First-principles data

Zn3In3Ga8 (Immm) by r2SCAN meta-GGA => volume 19 Å³/atom
LiCu3S2 (Ibam) by r2SCAN meta-GGA => volume 18 Å³/atom
Li5PtO4 (P-1) by r2SCAN meta-GGA => volume 9 Å³/atom
PbNdInCl6 (P-31c) by r2SCAN+rVV10 => volume 33 Å³/atom
Y5Bi4P (I4/m) by r2SCAN+rVV10 => volume 29 Å³/atom
LaZn2P2 (P-3m1) by r2SCAN meta-GGA => volume 20 Å³/atom
BaYBr4 (C2/c) by r2SCAN+rVV10 => volume 31 Å³/atom
Sr2Ir3PtSn4 (P-4m2) by r2SCAN meta-GGA => volume 22 Å³/atom
CuPdIrS4 (Imma) by r2SCAN meta-GGA => volume 17 Å³/atom
Mg2AuAl (P63/mmc) by r2SCAN meta-GGA => volume 19 Å³/atom
Sr5GaGe2 (I4/mcm) by r2SCAN meta-GGA => volume 34 Å³/atom
TaNb14Ru (P4/mmm) by r2SCAN meta-GGA => volume 18 Å³/atom
FePdBr7 (Pc) by r2SCAN+U+rVV10 => volume 31 Å³/atom
Ti2VRu (P4/mmm) by r2SCAN meta-GGA => volume 15 Å³/atom
ordered BaPd2As1.5P0.5 (P-4m2) by r2SCAN meta-GGA => volume 21 Å³/atom
Ba2AuGa3Al4 (P-4m2) by r2SCAN meta-GGA => volume 23 Å³/atom
Na2CoFeF8 (Cmmm) by r2SCAN+U => volume 13 Å³/atom
MgPd3B (Cc) by r2SCAN meta-GGA => volume 14 Å³/atom
Ba12SrAg5 (Immm) by r2SCAN meta-GGA => volume 49 Å³/atom
MnNiAl2 (P4/mmm) by r2SCAN meta-GGA => volume 13 Å³/atom
YPu2Br6 (C2/m) by r2SCAN+rVV10 => volume 31 Å³/atom
MoNiIr (P21/m) by r2SCAN meta-GGA => volume 13 Å³/atom
SrIr2In3 (Cmcm) by r2SCAN meta-GGA => volume 22 Å³/atom
C4H6ClNO6S2 (P212121) by r2SCAN+rVV10 => volume 11 Å³/atom
C26H34O8 (P1) by r2SCAN+rVV10 => volume 8 Å³/atom
Mg2Ru5GaP2 (P4/mbm) by r2SCAN meta-GGA => volume 14 Å³/atom
K2Gd2Sb2Se9 (C2/m) by r2SCAN+rVV10 => volume 28 Å³/atom; vs lab value: volume = 28.18 Å³/atom (diffraction)
ZnAu2O4 (I41/a) by r2SCAN meta-GGA => volume 12 Å³/atom
In5SnSb3Te (P1) by r2SCAN+rVV10 => volume 35 Å³/atom
La8CoIr2 (C2/m) by r2SCAN meta-GGA => volume 33 Å³/atom
NaSrPuCl6 (P-31c) by r2SCAN+U => volume 30 Å³/atom
indium bismuthide (InBi) (P4/nmm) by r2SCAN+rVV10 => volume 30 Å³/atom; vs lab value: volume = 29.88 Å³/atom (diffraction)